DFT results

CaLa2AgAl3Ge2 [Amm2] by PET-OMat-S (machine-learned potential) => volume per atom 22.8 Å3/atom
InGaAlSbP4 [Pm] by WC => volume per atom 22.9 Å3/atom
PbGe8Si3 [P3m1], at 1 GPa by MS2 => volume per atom 23.0 Å3/atom
ZrPd2Au [I4/mmm], at 10 GPa by PET-OMat-S (machine-learned potential) => volume per atom 16.1 Å3/atom
ordered Sn0.25Si0.75 [Pmmn], under uniaxial strain of -3% in the [010] direction by GGA-PBEsol => volume per atom 22.8 Å3/atom
NbWMoO9 [P3m1] by GGA-PBEsol (remark: doubtful) => volume per atom 14.3 Å3/atom
ordered NaBr0.5I0.5 [R-3m] by optB88-vdW => volume per atom 30.1 Å3/atom
Na2MgTiTe4 [P2/m] by HISS => volume per atom 27.8 Å3/atom
LaPdAg2 [R3m] by SevenNet-l3i5 (machine-learned potential) => volume per atom 22.6 Å3/atom
ordered Mg0.75Zn0.25Se [P-43m] by PET-OMat-S (machine-learned potential) => volume per atom 26.1 Å3/atom
CaC2 [P42/mnm] by rev-vdW-DF2 => volume per atom 17.0 Å3/atom; vs experimental value: CaC2 (P-1): volume = 16.32 Å³/atom (diffraction)
gamma-Si3N4 [Fd-3m], +1.6% uniaxial strain along [001] by LDA => volume per atom 8.2 Å3/atom; vs experimental value: unstrained Si3N4 (P63/m): volume = 10.42 Å³/atom (diffraction)